[r2SCAN] α-copper pyroarsenate: volume = 13 Å³ per atom; vs experiment: volume = 12.40 Å³/atom (293 K, diffraction)
[r2SCAN] Fe2IrGa (F-43m): formation energy = -0.3 eV per atom
[the RPA on the bulk modulus (on r2SCAN's orbitals)] zinc blende indium phosphide: bulk modulus by the RPA = 73 GPa; vs experiment: bulk modulus = 71 GPa (from measured elastic constants)
[r2SCAN] Co10Ba3O17 (R-3m): formation energy = -1.7 eV per atom
[r2SCAN] LaPdCuSi2 (I-4m2), (112) surface: surface energy = 1.3 J/m²
[r2SCAN] InMgSc (P63/mmc), (10-12)-oriented surface: work function = 3.9 eV
[r2SCAN+U] Ti4MnNiZnMgO12 (P1): volume = 10 Å³ per atom
[r2SCAN] LaCo2GeN (Cmcm): shear modulus = 74 GPa, Young's modulus = 187 GPa